Simulation summary

With r²SCAN+U, we obtain for Cr$_{2}$OCl$_{2}$ (Fddd, #70) a calculated energy band gap of 2.35 eV.
Calculations on Re$_{7}$B$_{3}$ (P6$_{3}$mc, #186) with r²SCAN yield a formation energy from the elements of -0.24 eV per atom.
With r²SCAN+U, we obtain for MnKF$_{2}$ (Pmmm, #47) a V/N of 17.0 Å3/atom.
Calculations on AuAgLa (Cmcm, #63) with r²SCAN yield a net magnetic moment μ of 0.00 μ_B/atom.
Calculations on BaCsF$_{3}$ (R3c, #161) with HSE06 yield a V/N of 25.3 Å3/atom.
With r²SCAN+rVV10, we obtain for VI$_{2}$ (Pnma, #62) a formation energy from the elements of -0.81 eV per atom. In the lab, VI2 (P-3m1) shows a formation enthalpy of -251.5 kJ/mol (298 K).
Calculations on MnCr2O7 (C2) with r²SCAN+U yield a ρ of 3.17 g cm⁻³ and a formation energy with respect to competing phases of 51 meV/atom.
With r²SCAN+U, we obtain for WNiSrBaO$_{6}$ (F$\bar{4}$3m, #216) a ρ of 7.32 g cm⁻³ and a formation energy with respect to competing phases of 9 meV/atom.
With r²SCAN+rVV10, we obtain for Pd$_{2}$CsP$_{2}$ (C2/m, #12) a formation energy from the elements of -0.59 eV per atom.
Calculations on BaPbV2O6 (Pmm2) with r²SCAN+U yield a maximum local magnetic moment of 0.71 μ_B, a magnetisation μ$_{0M}$ of 0.00 T and a FM stabilisation energy against the most favourable competing order of -32.7 meV per magnetic atom.
With PBE0, we obtain for Li$_{2}$SiF$_{6}$ (P312, #149) a formation energy from the elements of -3.26 eV per atom. Experiment gives Li2SiF6 (P321) a formation enthalpy of -2880 kJ/mol, or -3.317 eV/atom (298.15 K).
Calculations on MnC2O4 (P2_1/c) with r²SCAN+U+rVV10 yield a calculated energy band gap of 2.80 eV.
Calculations on cubic perovskite VPbO$_{3}$ with PBE yield a shear modulus of 81 GPa and an elastic modulus of 212 GPa.
Calculations on MnLaO$_{3}$ (Imma, #74) with r²SCAN yield a V/N of 12.0 Å3/atom. When MnLaO3 (Pnma) is measured, the volume is 12.24 Å³/atom (diffraction).
With HSE06, we obtain for Cu$_{2}$CaSiS$_{4}$ (Pmn2$_{1}$, #31) a calculated energy band gap of 3.22 eV.
With r²SCAN, we obtain for SnMoTi (P6$_{3}$/mmc, #194) a V/N of 17.4 Å3/atom.
With r²SCAN+D4, we obtain for AuTeS (P$\bar{1}$, #2) a ρ of 7.94 g cm⁻³, a formation energy with respect to competing phases of 146 meV/atom and a density of states at the Fermi level of 0.46 per eV per atom.
With r²SCAN, we obtain for LaNiCm$_{2}$O$_{6}$ (P$\bar{1}$, #2) a formation energy from the elements of -2.94 eV per atom.
With r²SCAN+U, we obtain for Ni$_{2}$O$_{3}$ (C2/m, #12) a formation energy from the elements of -0.86 eV per atom. When Ni2O3 (phase not stated) is measured, the formation enthalpy is -485.7 kJ/mol (298 K).
Calculations on MnSbO$_{4}$ (Cmmm, #65) with r²SCAN+rVV10 yield a net magnetic moment μ of 0.00 μ_B/atom.
With r²SCAN+rVV10, we obtain for VN$_{4}$Br$_{2}$ (I4/mmm, #139) a net magnetic moment μ of 0.00 μ_B/atom.
Calculations on CuScS2 (P3m1) with r²SCAN yield an optical dielectric constant calculated with r2SCAN of 9.41.
With PBE, we obtain for Co$_{2}$VLi (Fm$\bar{3}$m, #225) a formation energy from the elements of -0.04 eV per atom.
With r²SCAN, we obtain for AuLi$_{2}$As (Cmcm, #63) a V/N of 17.6 Å3/atom.